{"formula": "Sc3TaCo4", "sg": "P4/mmm", "case": "neutral Sc-on-Ta antisite, 32-atom cell", "xc": "r2SCAN", "density of states within about 0.4 eV of the Fermi level [states/eV per atom]": 0.395, "spin polarisation near the Fermi level [%]": 39.53, "net spin moment of the cell [μB]": 7.582, "largest spin moment on one atom [μB]": 1.188}
{"formula": "Ta2Ti3C4", "sg": "C2/m, No. 12", "case": "Mo(Ta), 1 in every 6 substituted", "xc": "LDA", "density of states within about 0.4 eV of the Fermi level [states/eV per atom]": 0.349}
{"formula": "Ni6CoGe4", "sg": "P3m1, No. 156", "case": "Ge(i) (q = 0), cell size N_atoms = 33", "xc": "rev-vdW-DF2", "remark": "doubtful: the average over energy may be far from the value at the Fermi level itself, and can even change the other way", "density of states within about 0.4 eV of the Fermi level [states/eV per atom]": 0.540}
{"formula": "AlIr2Ta2Sb", "sg": "Fdd2, No. 43", "case": "Ta(Al) (q = 0), 24-atom supercell, referenced to the pure elements", "xc": "TPSS", "remark": "doubtful: it includes the strain energy of another functional's geometry", "formation energy [eV]": 3.16}
{"formula": "SnAsSe3", "sg": "P63mc, No. 186", "case": "nanosheet, 1 layer thick", "xc": "LDA", "calculated band gap [eV]": 0.00}
{"formula": "Sn3ZrSe8", "sg": "P2/m, No. 10", "case": "nanosheet, layer count 2", "xc": "rVV10", "remark": "doubtful: the gap is so narrow that the bands may be crossed or inverted", "calculated smallest direct gap [eV]": 0.520}
{"formula": "Hg3As2Cl2", "sg": "P-1, No. 2", "case": "V(As) (q = 0), cell size N_atoms = 35", "xc": "HSE06+D3(BJ)", "calculated widest gap near the Fermi level [eV]": 1.230, "calculated gap between filled and empty levels [eV]": 0.000}
{"formula": "HgHI", "sg": "P1, No. 1", "xc": "PBEsol+D3(BJ)", "remark": "doubtful", "hole mass (harmonic mean over directions) [m_e]": 3.728}
{"formula": "In4AgLa5", "sg": "P4/mmm, No. 123", "xc": "BEEF-vdW", "density of states within about 0.2 eV of the Fermi level [states/eV per atom]": 0.911}
{"formula": "perovskite OsNaO3 (100)", "case": "10.7 Å thin film", "xc": "HSEsol+SOC", "calculated band gap [eV]": 0.00, "measured": "bulk OsNaO3 (Pnma): band gap 0.1 eV (extrapolated to 0 K, by optical conductivity)"}
{"formula": "AuNi3Sr2Sb4", "sg": "C222, No. 21", "case": "Si(Sb) (site 1 of 3), 1 in every 12 substituted", "xc": "PET-OMat-S (machine-learned potential)", "substitution energy [eV]": 0.22}
{"formula": "GaNi4Ta (100)", "sg": "C2/m, No. 12", "case": "4.2 Å thin film", "xc": "vdW-DF3-opt1", "work function [eV]": 4.79}
{"formula": "BiSrSe2F", "sg": "P4/nmm, No. 129", "case": "nanosheet, 1 layer thick", "xc": "HISS", "calculated band gap [eV]": 1.20}
{"formula": "LaZrNbN3", "sg": "P21/m", "case": "(010) surface, 9.9 Å film", "xc": "PBEsol", "density of states within about 0.2 eV of the Fermi level [states/eV per atom]": 0.463}
{"formula": "MoMnFeAl", "sg": "F-43m", "case": "(110) surface, 8.2 Å film", "xc": "rev-vdW-DF2", "density of states within about 0.2 eV of the Fermi level [states/eV per atom]": 0.838, "spin polarisation near the Fermi level [%]": -33.14, "largest spin moment on one atom [μB]": 2.564}
{"formula": "V2Ru", "sg": "P-3m1", "case": "neutral V vacancy (next to 8 V), 36-atom cell", "xc": "r2SCAN", "remark": "doubtful: the average over energy may be far from the value at the Fermi level itself, and can even change the other way", "density of states within about 0.4 eV of the Fermi level [states/eV per atom]": 0.712}
{"formula": "Al5NbTi4", "sg": "Cm, No. 8", "case": "Si(Al) (next to 6 Al, 2 Nb and 4 Ti), 1 in every 15 substituted", "xc": "r2SCAN", "density of states within about 0.4 eV of the Fermi level [states/eV per atom]": 0.700}
{"formula": "BeGeN2 (100)", "sg": "Pna21, No. 33", "case": "5.1 Å thin film", "xc": "HISS", "calculated band gap [eV]": 3.98, "measured": "bulk BeGeN2 (Pmc21): band gap 4.9 eV (powder, diffuse reflectance)"}
{"formula": "W5NbTa2", "sg": "P2/m, No. 10", "xc": "r2SCAN", "density of states within about 0.4 eV of the Fermi level [states/eV per atom]": 0.562}
{"formula": "Al3CoNb2", "case": "(10-10) slab, ~13 Å thick, indexed on the ordered crystal's axes", "xc": "HISS", "work function [eV]": 3.98}
{"formula": "In2Pt3", "sg": "P63/mmc, No. 194", "case": "Ru(In) (site 3 of 3), 1 in every 16 substituted", "xc": "r2SCAN", "lattice constant a [Å]": 5.597, "lattice constant c [Å]": 13.83, "mean distance from the doped site to its 9 nearest neighbours [Å]": 2.794, "change in volume per atom [%]": -0.530}
{"formula": "Co3RhRu2 (11-20)", "sg": "P3m1, No. 156", "case": "5.2 Å thin film", "xc": "PBEsol", "mean distance to the nearest neighbour [Å]": 2.409, "distance between the film's outermost nuclei [Å]": 3.990, "shortest distance between two atoms [Å]": 2.317}
{"formula": "In2PSb", "sg": "Pm", "xc": "r2SCAN", "calculated gap between filled and empty levels [eV]": 0.038}
{"formula": "AlCuNiZr", "sg": "P-6m2, No. 187", "case": "Na(Zr) (8-fold site), 1 in every 8 substituted", "xc": "BEEF-vdW", "remark": "doubtful: it includes the strain energy of another functional's geometry", "substitution energy [eV]": 2.24}